We ran DFT-r2SCAN on Rb3BaZn2F9 (P-3m1) and found that its mean electron effective mass is 0.52 electron masses.
When Rb2Ca2BiP (P4mm) is calculated with r2SCAN shifted to the HSE06 gap+SOC, the refractive index at 589 nm (across c) is 3.01 and the refractive index at 589 nm (along c) is 3.24.
We ran r2SCAN+rVV10 on Cs3AcBi2O6 (P-3m1) and found that its formation energy is -2.01 eV per atom.
When Ti19O30 (P1) is calculated with r2SCAN+U, the nearest neighbours (Ti–O) is 1.81 Å.
We ran r2SCAN+rVV10 on Y3ZnTe2 (Immm) and found that its bulk modulus is 63 GPa.
We ran DFT-r2SCAN on La2AlSn (P2_1/m) and found that its volume is 31.1 Å³ per atom.
When RbAl3P6O20 (C222_1) is calculated with DFT-r2SCAN, the electrons per atom (filled shells, O 2p) is 5.1 and the band centre from the valence band top (filled shells, O 2p) is -2.96 eV.
Experimentally, FeCl2 (R-3m) has a bulk modulus of 35.3 GPa. We ran r2SCAN+U+rVV10 on iron(II) chloride (FeCl2) (C2/m) and found that its gap slope with pressure is -38.7 meV/GPa, its theoretical gap slope with log volume is 0.88 eV, its theoretical least direct gap slope with log volume is 1.02 eV, its log moment slope with log volume is 0.01 and its hydrostatic bulk modulus is 22.7 GPa.
When Cs2NaVO4 (P21/m) is calculated with DFT-r2SCAN, the bulk modulus is 36 GPa.
We ran DFT-r2SCAN on SrTiRhP2 (I-4m2) and found that its mean Bader basin volume (Sr) is 19.0 Å³, its mean Bader basin volume (Ti) is 10.0 Å³, its mean Bader basin volume (Rh) is 19.7 Å³ and its mean Bader basin volume (P) is 24.2 Å³.
We ran r2SCAN+rVV10 on silver orthoborate (Ag3BO3) (P6_3/mmc) and found that its interband ε2 (3 eV) is 2.7 and its interband ε2 (5 eV) is 2.7.
When Fe3NiB2 (Fmm2) is calculated with DFT-r2SCAN, the site moments (Ni) is 0.50 μB and the site moments (B) is -0.13 μB.
We ran DFT-r2SCAN on La12Ru3In2 (I4/mmm) and found that its formation energy is -0.30 eV per atom.
When Ti5Co6Zn (Immm) is calculated with DFT-r2SCAN, the states at the Fermi level per eV per atom of its element (Ti 3d) is 0.43, the states at the Fermi level per eV per atom of its element (Co 3d) is 0.14 and the states at the Fermi level per eV per atom of its element (Zn 3d) is 0.006.
In experiments on MoO3 (Pnma), the band gap is 2.8 eV (powder, diffuse reflectance). We ran DFT-HSE06 on cubic molybdenum(VI) oxide and found that its theoretical band gap is 0.84 eV.
We ran DFT-r2SCAN on Pb3Si2O7 (R-3c) and found that its mean electron effective mass is 1.60 electron masses.
We ran DFT-r2SCAN on Ca2PtCu3Sn4 (P-4m2) and found that its formation energy is -0.42 eV per atom.
When LaBi5O9 (Cm) is calculated with r2SCAN+rVV10 shifted to the HSE06 gap, the refractive index at long wavelengths is 2.43, the electronic permittivity is 5.90, the refractive index at 589 nm is 2.59, the birefringence at long wavelengths is 0.068, the birefringence at 589 nm is 0.076 and the onset of direct absorption at 1 per μm is 2.41 eV.
When Sc3AgGa12 (P4/mmm) is calculated with DFT-r2SCAN, the formation energy is -0.33 eV per atom.
When Rb3InSe3 (C2/m) is calculated with r2SCAN+rVV10, the nearest neighbours (In–Se) is 2.54 Å and the nearest neighbours (Rb–Se) is 3.26 Å.
We ran DFT-r2SCAN on Sr2Rh5Cu12 (R-3m) and found that its states at the Fermi level per eV per atom of its element (Sr 4d) is 0.23, its states at the Fermi level per eV per atom of its element (Rh 4d) is 1.02 and its states at the Fermi level per eV per atom of its element (Cu 3d) is 0.12.
When C20H36N4O10 (P-1) is calculated with r2SCAN+rVV10, the elastic constant (C11) is 37.8 GPa, the elastic constant (C12) is 19.8 GPa, the elastic constant (C13) is 22.9 GPa, the elastic constant (C22) is 22.2 GPa, the elastic constant (C23) is 13.5 GPa and the elastic constant (C33) is 52.6 GPa.
When SrPdAl2 (Cmcm) is calculated with DFT-r2SCAN, the width of hyperbolic range is 0.00 eV and the mean interband ε2 from 800 to 2500 nm is 31.
We ran DFT-r2SCAN on KLaFe(CN)6 (P-31c) and found that its shear modulus is 11.8 GPa, its Young's modulus is 31.3 GPa, its Poisson ratio is 0.33, its density is 2.36 g/cm³, its hydrostatic bulk modulus is 30.3 GPa and its universal anisotropy index is 1.4.